Computed values

crystal  space group  case  theory  remark  result  expt.
silicon ditelluride (110) surface  I4̄2d  11.1 Å thick layer  PBE  -  electron affinity (EA) 4.45 eV  -
6R-calcium disilicide (112̄0) surface  R3̄m  3.9 Å thick layer  PBE+D3  -  D(E) averaged from about 0.2 eV below to about 0.2 eV above EF 0.473 states/eV per atom  -
B₂SiTi₃  P6₃/mmc  N dopant on a B site (N(B)), 8.33% N substitution  PBE  -  lattice parameter along the a axis 3.147 Å; lattice parameter c 18.20 Å; mean dopant-site bond length (CN = 6) 2.141 Å; change in average atomic volume -1.161 %  -
hexagonal lithium phosphide  P6₃/mmc  Sn dopant on a P site (Sn(P)), 1-in-18 doping, with +2% equibiaxial strain parallel to (0001)  PBEsol  -  lattice parameter along the a axis 4.314 Å; lattice parameter c 7.562 Å; mean dopant-site bond length (CN = 11) 2.776 Å; change in average atomic volume 0.881 %  -
3C-silver  -  -  revPBE  -  Fermi-surface average of vF 14.48 10⁵ m/s  -
Br₂PRbTi  P6̄m2  -  r²SCAN  -  D(E) averaged from about 0.2 eV below to about 0.2 eV above EF 0.241 states/eV per atom  -
Ti2Cu  I4/mmm  (100) surface, 4.3 Å film  r²SCAN  -  γ_surf 2.25 J/m^2  -
Cs2Pb2I5Br  I4/mmm  -  PET-OMAD-S+D3(BJ) (machine-learned potential)  -  arithmetic mean of the Voigt and Reuss shear moduli 7.69 GPa; E_Hill 20.38 GPa; highest Γ-point phonon frequency of the simulation cell 151.6 cm⁻¹; ν_VRH 0.325; longitudinal acoustic velocity (polycrystalline average) 2.401 km/s; polycrystalline transverse sound velocity 1.222 km/s  -
cubic STO  -  neutral Sr-site vacancy (V(Sr)), 40-site supercell, all Δμ = 0 relative to the elemental phases  PET-OMat-S (machine-learned potential)  -  defect formation energy 8.01 eV  -
B1 hafnium carbide (110) surface  -  9.7 Å thick layer  PBE  -  D(E) averaged from about 0.2 eV below to about 0.2 eV above EF 0.309 states/eV per atom  -
GeN₈Si₅  Pm  C dopant on a N site (C(N)) (site 7 of 8), 1/16 substitution  r²SCAN  -  lattice parameter along the a axis 7.695 Å; b-axis lattice constant 2.952 Å; lattice parameter c 7.683 Å; mean dopant-site bond length (CN = 3) 1.821 Å; change in average atomic volume 1.345 %  -
Ge₂N₄Si  P2₁/m  -  WC  -  theoretical electronic band gap 2.71 eV  -
MoReS₄  Cm  ultrathin sheet, 1L  LDA  -  workfunction 4.79 eV  -
Ag₂Au₃  -  (001)-oriented film, around 7 Å thick, {110} surface in the parent cubic setting, substitutional Cu on the outermost Ag sites  PBEsol  -  mean nearest-neighbour distance 2.557 Å; vertical distance between the top and bottom atoms 5.020 Å; distance from a substituted site to the nearest host atom in the film 2.510 Å  -
AlAs₃Ga₅P₃  P1  neutral Al-on-P antisite defect (Al(P)) (site 3 of 3), 36-atom supercell  RPBE  doubtful  net spin magnetisation per cell 0.165 μB; largest atomic spin magnetic moment 0.025 μB  -
Cd₄MgSSe₄  Imm2  As dopant on a Se site (As(Se)) (site 2 of 4), 25% As substitution  PBEsol  doubtful  theoretical largest gap near EF 0.217 eV  -
Cd₂ClI₃  R3̄m  ultrathin sheet, 1L  r²SCAN+D3(BJ)  -  cleavage energy 0.17 J/m^2  -
Mo₂Se₃Te  P3̄m1  Sb dopant on a Te site (Sb(Te)), 1/6 substitution  HSE06  doubtful: the step to a band edge, which was taken from another method's bands, may not hold here  theoretical gap between the highest occupied and lowest unoccupied levels 0.000 eV  -
cobalt disilicide  -  (110)-oriented film, ~9 Å thick  r²SCAN  -  D(E) averaged from about 0.2 eV below to about 0.2 eV above EF 0.525 states/eV per atom  -
manganese chromite  F4̄3m  -  AM05  -  largest atomic spin magnetic moment 4.416 μB  -
Mo₂N₅Nb₂Ti  P3m1  neutral Nb-site vacancy (V(Nb)) (site 1 of 2), 40-atom supercell  PBE  -  average outward movement of the atoms coordinating the defect site 0.085 Å; maximum displacement of a host atom from its unrelaxed position 0.323 Å  -
aluminum selenide  Cc  neutral Al-site vacancy (V(Al)) (site 2 of 2), 30-atom supercell  HSE06@PBE  -  theoretical gap between the highest occupied and lowest unoccupied levels 0.470 eV; net spin magnetisation per cell 1 μB; largest atomic spin magnetic moment 0.143 μB  -
BaO₆SnSrZr  F4̄3m  -  MACE-MPA-0 (machine-learned potential)  -  cell volume per atom 14.6 Å³/atom  -
Ge2Al2S5  P-3m1  sheet, 2 layers  rev-vdW-DF2  -  workfunction 5.54 eV  -
1T-chromium ditelluride  -  ultrathin sheet, N = 2 layers  RPBE  -  D(E) averaged from about 0.2 eV below to about 0.2 eV above EF 0.574 states/eV per atom; spin polarization P close to the Fermi level 47.58 %; largest atomic spin magnetic moment 2.594 μB  -
ZrTa2C3  P-3m1  (10-10) surface, 5.5 Å film  r²SCAN  -  D(E) averaged from about 0.2 eV below to about 0.2 eV above EF 0.439 states/eV per atom  -
Li2PdAl  F-43m  -  BLYP  doubtful  D(E) averaged from about 0.4 eV below to about 0.4 eV above EF 0.379 states/eV per atom  -
Al₃MoTi₄  Cm  with -3% equibiaxial strain parallel to (100) in the ordered crystal's frame  PBEsol  -  lattice parameter along the a axis 10.33 Å; b-axis lattice constant 8.850 Å; lattice parameter c 2.724 Å  -
NaCl-type sodium bromide  -  -  vdW-DF-cx  -  bulk modulus 21 GPa  bulk modulus 22.6 GPa (4.2 K)
W2Ga5  -  (100) film, about 14 Å thick  PBEsol  -  D(E) averaged from about 0.2 eV below to about 0.2 eV above EF 0.540 states/eV per atom  -
GaVC2  P63mc  (10-10) surface, 14.3 Å film  optB88-vdW  doubtful: it includes the strain energy of another functional's geometry  γ_surf 1.88 J/m^2  -
CrH₂InO₄  Pm  Hg dopant on an In site (Hg(In)), 1/4 substitution  PBE  -  net spin magnetisation per cell 11 μB; largest atomic spin magnetic moment 2.685 μB  -